- orthorhombic Al5O9B [Cmc2_1]: HSE calculated E_g (direct) 6.83 eV
- (10-12)-oriented hexagonal Sn3Ti10Sb3 surface [P-62m]: r²SCAN surface energy per unit area 1.18 J/m²
- cubic V2TiO4 [Fd-3m]: derived from the RPA on the spins' coupling (on r²SCAN+U's orbitals) E_FM − E_AFM for the lowest antiparallel configuration (RPA) 196 meV per magnetic atom
- MnRh [Pm-3m], (211) surface: r²SCAN work function Φ 4.26 eV
- tetragonal CdSiP2 [I-42d]: r²SCAN relative energy of the α-NaFeO2-type phase 321 meV atom⁻¹
- orthorhombic W2C [Pbcn], compare: mixture: GGA-PBEsol V_0 (PBEsol) 12.30 A^3/atom, E_f (PBEsol) -0.091 eV atom⁻¹ [experiment: W2C (P-3m1): formation enthalpy -26.4 kJ/mol (298 K)]
- FeNiSb4 [P21/c]: r²SCAN theoretical density 7.97 g/cm³, energy above the convex hull of competing phases 52 meV atom⁻¹, cohesion energy 3.30 eV atom⁻¹, D(E_F) 0.24 per eV per atom [experiment: Fe0.5Ni0.5Sb2 (alloy, loellingite, Pnnm): density 8.12 g/cm³]
- tetragonal AlMg2CuSe4 [I-42m]: HSE calculated band gap E_g 2.74 eV
- GaCr3S6 [P3m1]: r²SCAN calculated band gap E_g 0.00 eV
- beta-MoFeO4: r²SCAN+U highest magnetic moment on any atom 3.46 μB, μ_0M_s 0.00 T, energy of the lowest non-ferromagnetic order relative to the ferromagnetic state -1.4 meV per magnetic atom
- tetragonal Zn2CdCaTe4 [I-42m]: r²SCAN+rVV10 cell volume per atom 33.2 A^3/atom
- spinel Cr2MgO4: r²SCAN highest magnetic moment on any atom 2.41 μB, μ_0M_s 0.00 T, energy of the lowest non-ferromagnetic order relative to the ferromagnetic state -38 meV per magnetic atom [experiment: ordered moment 2.2 μB (spinel, for Cr)]
- Y3N2 [R-3m]: r²SCAN bulk modulus K 100 GPa
- trigonal Cd2SrAs2 [P-3m1]: r²SCAN formation energy -0.79 eV atom⁻¹
- tetragonal BeGeP2 [I-42d], compare: mixture: GGA-PBEsol V_0 (PBEsol) 17.25 A^3/atom, E_f (PBEsol) -0.281 eV atom⁻¹
- (0001)-oriented hexagonal NbKS2 surface [P6_3/mmc]: r²SCAN+rVV10 (remark: may be polar) surface energy per unit area 1.33 J/m²
- tetragonal Cd2OTe [I-42d]: HSE calculated E_g (direct) 0.61 eV
- cubic antiperovskite Sr3AsN: r²SCAN cell volume per atom 26.3 A^3/atom
- trigonal BeMgO2 [P3_121]: r²SCAN total magnetic moment per atom 0.00 μB per atom
- rhombohedral InGeTe3 [R-3]: r²SCAN+rVV10 cell volume per atom 31.8 A^3/atom
- cubic CdBa [Pm-3m]: r²SCAN formation energy -0.35 eV atom⁻¹
- triclinic Na4P4O12·4H2O: r²SCAN+rVV10 theoretical density 2.24 g/cm³, energy above the convex hull of competing phases 37 meV atom⁻¹, cohesion energy 4.51 eV atom⁻¹ [experiment: NaH2PO4 (P21/c): density 2.36 g/cm³]
- Y3C2 [C2/m]: r²SCAN formation energy -0.41 eV atom⁻¹
- cubic MgCu6O8 [Fm-3m]: r²SCAN shear elastic modulus 40 GPa, Young modulus 109 GPa